Computed values

Formula & Symmetry & System & Theory & Remark & Result & experiment \\
\hline
aluminum arsenide (AlAs) & - & - & DFT (r2SCAN) & - & volume 22.9 Å³ per atom & volume 22.67 Å³/atom (diffraction) \\
(100) NiTiGe$_2$ surface & Pmn2$_1$ & 3.9 Å slab & DFT (LDA) & doubtful: it includes the strain energy of another functional's geometry & surface energy 1.38 J/m² & - \\
LaCeH$_4$ & R$\bar{3}$m & strontium on the cerium site, 25% Sr doping & DFT (PBE) & - & density of states within about 0.4 eV of the Fermi level 0.960 states/eV per atom; spin polarisation near the Fermi level 60.22 %; net spin moment of the cell 3.1 μB; largest spin moment on one atom 0.744 μB & - \\
AuLiS & Fddd & neutral sulfur antisite on the gold site, 24 atoms per supercell, pure elements as reference & DFT (PBEsol) & doubtful: it includes the strain energy of another functional's geometry & formation energy 1.11 eV & - \\
TaWMo2 & Fm-3m & (110) surface, 6.7 Å film & r2SCAN+rVV10 & doubtful & density of states within about 0.2 eV of the Fermi level 0.975 states/eV per atom & - \\
VTiO$_4$ & Cmmm & - & DFT (PBEsol) & - & volume 10.0 Å³ per atom & - \\
Li$_4$Ge$_2$Se$_5$S & P1 & - & DFT (r2SCAN) & doubtful: it includes the strain energy of another functional's geometry & formation energy -0.92 eV per atom & - \\
GaAlSc$_4$N$_6$ & Cm & - & SevenNet-l3i5 (machine-learned potential) & - & bulk modulus 145 GPa & - \\